Gd(C2H3O2)2(HCO2)·2H2O (P21/m): calculated and measured properties

Volume. Calculations give 9.34 Å³/atom with r2SCAN+rVV10. Experiment gives 9.88 Å³/atom (100 K, diffraction).